First-principles data

| Compound | Symmetry | Case | Theory | Remark | Result | experiment |
|---|---|---|---|---|---|---|
| kalininite (zinc thiochromite) | - | - | optB88-vdW | without LO-TO splitting | top zone-centre optical mode 379 1/cm | - |
| Tl2TeBr6 | No. 128 | - | MS2 | - | mean atomic volume 33.7 Å3/atom | volume 33.10 Å³/atom (diffraction) |
| CsYZnSe3 | Cmcm | - | HSEsol | - | unit-cell parameter a 4.112 angstrom; lattice parameter b 15.831 angstrom; unit-cell parameter c 10.854 angstrom | a = 4.141, b = 15.815, c = 10.928 Å (153 K, diffraction, on the paper's own axes) |
| YLF | No. 88 | - | revPBE+D3 | - | E_form -3.73 eV per atom | - |
| mullite-type Bi2Fe4O9 | - | cell and ions relaxed in r2SCAN+U | HISS | - | calculated E_g (direct) 4.57 eV | Bi2Fe4O9 (Pbam): smallest direct gap 2.8 eV (film, optical) |
| trirutile cobalt antimonate | - | - | HSE06 | - | Debye temperature (Θ_D) 585 K | - |
| cerium dialuminide | No. 227 | - | B3LYP | - | m_spin(Ce) 1.03 Bohr magnetons | ordered moment 0.8 μB (for Ce, approximate amplitude of sinusoidally modulated moment (spin density wave)) |
| Mn3B4 | No. 71 | - | BEEF-vdW | - | mean atomic volume 8.0 Å3/atom | volume 8.24 Å³/atom (diffraction) |